Cs2 F4 I2 Pd1 [C2/m, #12], -1% axial strain in the [010] direction / GGA-PBE / strain energy per atom 0.235 meV/atom / uniaxial stress (+ tensile, − compressive) -0.202 GPa
ZnGaS2Cl [P2/m], at 3 GPa / GGA-PBE / mean atomic volume 20 Å3/atom
Ba1 Hf1 O6 Sr1 Zr1 [P4_2/mmc, #131] / GGA-PBEsol / energy relative to the P4/nmm ordering 1.963 meV/atom
rock-salt sodium chloride [Fm-3m, #225] / DFT-LDA / mean atomic volume 21 Å3/atom; vs observed: volume 22.43 Å³/atom (298 K, diffraction)
Ga3AlAs4 [P3m1], +3.6% uniaxial strain along [0001] / GGA-PBEsol (remark: without LO-TO splitting) / highest optical phonon frequency at Γ 346 cm^-1
Pb3C2Ge [P3m1], +1.5% biaxial strain in the (0001) plane / MACE-MPA-0 (machine-learned potential) / mean atomic volume 23 Å3/atom
As5 Ga5 In1 Sb1 [P3m1, #156], +1% biaxial strain parallel to (0001) / r²SCAN / mean atomic volume 25 Å3/atom
alumina [R3m, #160], -3% biaxial strain parallel to (0001) / rigid-ion Morse (force field) (remark: without LO-TO splitting) / highest optical phonon frequency at Γ 903 cm^-1; vs observed: unstrained Al2O3 (corundum, R-3c): highest zone-centre phonon 751 cm⁻¹ (ceramic, Raman backscattering)
Fe3 Mn1 [P4/mmm, #123] / GGA-PBEsol / ΔEf 0.0 eV/atom
K2 Nb1 O6 Ta1 [Fm-3m, #225], under 2.5 GPa / GGA-PBEsol / calculated Eg (direct) 1.863 eV
F7 K1 Ni1 Ti1 [Cmcm, #63] / PBE+U / maximum local spin moment 1.850 μB
Ca1 O6 Ru2 Sr1 [Imm2, #44], -0.75% axial strain in the [100] direction / r²SCAN / density of states within about 0.2 eV of the Fermi energy 0.283 states/eV per atom / spin polarisation in the vicinity of the Fermi level -99.86 % / maximum local spin moment 1.437 μB / strain energy per atom 0.494 meV/atom / uniaxial stress (+ tensile, − compressive) -1.543 GPa
S1 Sn6 [P-31c, #163], +1% biaxial strain parallel to (0001) / rev-vdW-DF2 / unit-cell edge length a 6.334 Å / lattice constant c 10.74 Å / D_calc 6.627 g/cm3 / average nearest-neighbor distance 2.872 Å / min. S–1NN distance 2.872 Å / longest S bond length in the first coordination shell 2.872 Å
hafnium titanate [Pc, #7], +1% biaxial strain parallel to (001) / GGA-PBE / unit-cell edge length a 5.026 Å / unit-cell parameter b 5.034 Å / lattice constant c 5.324 Å / D_calc 7.219 g/cm3 / average nearest-neighbor distance 1.932 Å / min. O–1NN distance 1.850 Å; vs observed: unstrained HfTiO4 (Pbcn): density 7.21 g/cm³
Fe1 La1 Te3 [Pm-3m, #221] / DFT-LDA (remark: doubtful) / mean atomic volume 26 Å3/atom
CoNi5Al6 [P2/m], -0.8% biaxial strain in the (001) plane / GGA-PBE / density of states within about 0.4 eV of the Fermi energy 0.498 states/eV per atom / spin polarisation in the vicinity of the Fermi level -0.95 % / maximum local spin moment 0.279 μB / strain energy per atom 1.071 meV/atom / mean in-plane normal stress in the tension-positive convention -1.597 GPa
O6 Pb2 Sn1 Ti1 [P4mm, #99] / GGA-PBEsol / mean atomic volume 13 Å3/atom
Re1 S2 Se2 W1 [P-6m2, #187], under 6 GPa / optB88-vdW / calculated Eg 0.0 eV
BiSbSe2Te, sheet, +1% uniaxial strain along a shortest lattice vector / GGA-PBEsol / calculated Eg (direct) 1.151 eV
N2 Pb1 Zn2 [P2/m, #10] / GGA-PBEsol / density of states within about 0.2 eV of the Fermi energy 0.228 states/eV per atom
C3 Ge2 Si4 Sn1 [R3m, #160] / PET-MAD-S 1.6 (machine-learned potential) / mean atomic volume 15 Å3/atom
N5 Nb3 Ta2 [R-3m, #166] / GGA-PBE / mean atomic volume 11 Å3/atom
AuCu3-type ScIn3 [Pm-3m] / vdW-DF-C09 / mean atomic volume 22 Å3/atom; vs observed: volume 22.18 Å³/atom (diffraction)
LaSi2NbO8 [I-4m2], +0.75% biaxial strain in the (001) plane / GGA-PBE / strain perpendicular to the (001) plane -0.406 %
lithium hydride [P6_3/mmc, #194] / HSE06@PBE / calculated Eg (direct) 4.058 eV
PZT 50/50 [P4/mmm, #123], under 5 GPa / GGA-PBE / mean atomic volume 13 Å3/atom
Hf2GeO6 [P-3m1] / GGA-PBEsol / calculated Eg (direct) 2.273 eV
In2 N5 Sc2 Y1 [I4/mmm, #139] / SevenNet-l3i5 (machine-learned potential) / energy relative to the I4mm ordering -12.40 meV/atom
S2 Se1 Sn2 Te1 [P3m1, #156], +1% biaxial strain parallel to (0001) / PBE+D3(BJ) / unit-cell edge length a 3.828 Å / lattice constant c 12.04 Å / D_calc 5.521 g/cm3 / average nearest-neighbor distance 2.714 Å / min. S–1NN distance 2.630 Å / longest S bond length in the first coordination shell 2.640 Å
Bi2 O6 Pb1 Ti1 [R3, #146], +2% biaxial strain parallel to (0001) / PBE0 / calculated Eg 3.6 eV
Al1 La1 O6 Sc1 Y1 [R3, #146] / GGA-PBE (remark: doubtful) / electron effective mass m* 1.93 m_e
Ba1 Hf2 O6 Sr1 [P4/mmm, #123] / PET-MAD-S 1.6 (machine-learned potential) / mean atomic volume 14 Å3/atom